Task: estimate the r2SCAN result for Ga₆N₄PAs (P3m1, no. 156).
Answer: a-axis lattice constant 3.423 Å, c 17.03 Å, ρ_calc 5.577 g/cc and mean nearest-neighbour distance 2.035 Å

Task: estimate the PBEsol+DMFT result for CaRuN3 (Cmcm).
Answer: maximum PM-phase persistent d-shell moment 0.108 Bohr magnetons, largest equal-time local magnetic moment of any d shell 1.571 Bohr magnetons and quasiparticle mass enhancement factor m*/m_b 1.079

Task: estimate the PBEsol result for Ca3RuFe2O9 (P4/mmm).
Answer: magnetic moment 0.5 μB per atom

Task: estimate the r²SCAN+D4 result for the cesium uranium selenide Cs₂USe₄ (I4/mmm, no. 139).
Answer: hole effective mass (harmonic mean over directions) 0.665 mₑ

Task: estimate the EAM (force field) result for the Pt-Cu-Al compound Pt₄CuAl₃ (P2/m, no. 10) (remark: doubtful: it relaxed to a cell whose proportions differ from the given one's by over 8%).
Answer: average volume per atom 15 Å3/atom

Q: What does HSE06+D3 give for C₈O₄S₂ (Pnnm, no. 58) (cell parameters taken from C₈O₄Se₂) (remark: doubtful: it relaxed to a cell whose proportions differ from the given one's by over 8%)?
A: The calculated E_g is 2.4 eV.

Task: estimate the r²SCAN+rVV10 result for C10H10Cl4N2Pt (C2/m) (at 3 GPa).
Answer: average volume per atom 10 Å3/atom
Experiment gives C10H10Cl4N2Pt (C2/m) at ambient pressure a volume of 11.74 Å³/atom (173 K, diffraction).

Task: estimate the r2SCAN result for NiWO4 (P2/c) (+4.5% uniaxial strain along [010]).
Answer: magnetic moment 0.3 μB per atom